Calculated properties

crystal	space group	case	theory	remark	result	experiment
NaPrS2	R-3m	(11-20) surface, 4.1 Å film	DFT-PBEsol	-	avg. NN distance rNN 2.640 Å; height difference between the highest and lowest nuclei in the film 2.004 Å; minimum nearest-neighbour distance 2.614 Å	-
CaY2ZrO6	R3, #146	cadmium on the yttrium site (site 2 of 2), site fraction 1/8	r2SCAN-L	-	net magnetic moment of the simulation cell (spin only) 1 μ_B; highest spin moment of any atom 0.159 μ_B	-
ordered PdGa0.25Al0.75	R3, #146	neutral gallium-on-palladium antisite defect (13-fold site), 32-atom cell, chemical potentials of the pure elements	DFT-r2SCAN	doubtful	energy of formation 1.6 eV	-
Cu9ZnGa2	P4/mmm, #123	neutral zinc monovacancy, periodic cell with 48 atoms	DFT-PBEsol	-	density of electronic states g(E) within roughly 0.4 eV on either side of the Fermi level 0.298 states/eV per atom	-
In2SSeTe	-	neutral indium monovacancy (5-fold site) in a sheet, periodic cell with 35 atoms	DFT-HSE06	doubtful: the cells may differ in a second way, such as a distortion that only some of them made, so their differences needn't come from the stated change	vacuum work function 4.6 eV	-
Y2Sc6O	Fm-3m	N substituting for O, 1 in 4	DFT-r2SCAN	-	density of electronic states g(E) within roughly 0.4 eV on either side of the Fermi level 1.472 states/eV per atom	-
UVC2	Pnma, #62	neutral uranium monovacancy, 32-atom cell, chemical potentials of the pure elements	PET-OMat-S (machine-learned potential)	-	energy of formation 5.7 eV	-
FeAl	Imma, #74	-	r2SCAN+rVV10	-	density of electronic states g(E) within roughly 0.2 eV on either side of the Fermi level 0.545 states/eV per atom; mean magnitude of the group velocity on the Fermi surface 4.010 10⁵ m/s; spin polarization ratio near the Fermi energy -51.43 %; highest spin moment of any atom 2.403 μ_B	FeAl (Pm-3m): ordered moment = 0 μB (for Fe)
(10-10)-oriented Y3CoAl3Sn2 surface	P-62m, #189	6.2 Å thick layer	DFT-HSE06	doubtful	density of electronic states g(E) within roughly 0.2 eV on either side of the Fermi level 0.416 states/eV per atom	-
BaRuIn3	Pm-3m, #221	neutral indium monovacancy, periodic cell with 40 atoms	HSE12s	-	density of electronic states g(E) within roughly 0.4 eV on either side of the Fermi level 0.533 states/eV per atom	-
Bi3As5Te6	Pm, #6	-	DFT-r2SCAN	-	unit-cell edge length a 7.222 Å; lattice parameter b 4.184 Å; unit cell dimension c 14.36 Å; calculated density 6.887 g/cm³; avg. NN distance rNN 2.779 Å; β angle of the conventional unit cell 100.9 °	-
Sr10Si10O	C2/m	Ba substituting for Sr (14-fold site), 1 in 20	DFT-PBEsol	-	substitution energy E_sub 0.8 eV	-
SnGe2	Cm	Sb substituting for Ge (site 6 of 8), 1 in 24	DFT-HSE06	doubtful: it includes the strain energy of another functional's geometry	substitution energy E_sub 0.6 eV	-
Mg2La3Ag	P4/mmm	Cu substituting for Ag, 1 in 4	DFT-r2SCAN	-	unit-cell edge length a 3.918 Å; unit cell dimension c 11.67 Å; mean dopant-site bond length (CN = 8) 3.233 Å; volumetric strain based on volume per atom -1.006 %	-
monoclinic HfO2	P21/c	(110) surface, 10.8 Å film	r2SCAN+D3(BJ)	-	ionization potential 6.1 eV	-
LaAlTa2O8	Cm, #8	neutral tantalum monovacancy (site 1 of 2), 24-atom cell, chemical potentials of the pure elements	DFT-r2SCAN	doubtful	energy of formation 15.5 eV	-